First-principles data

crystal & space group & case & functional & remark & average volume per atom [Å³/atom] & measured \\
\hline
Li$_4$CrFe$_3$O$_8$ & P2/m, #10 & -1.6% biaxial strain in the (001) plane & PBEsol & doubtful & 7.9 & - \\
Sr$_3$SiO & Pnma, #62 & - & PET-OMAD-S (machine-learned potential) & - & 24.9 & volume = 25.54 Å³/atom (diffraction) \\
La$_2$Ni$_4$ZnGa$_3$ & P-4m2, #115 & -2.4% uniaxial strain along [110] & r2SCAN & - & 17.3 & - \\
Pb$_2$Se$_3$ & R-3m, #166 & - & rVV10 & - & 28.9 & - \\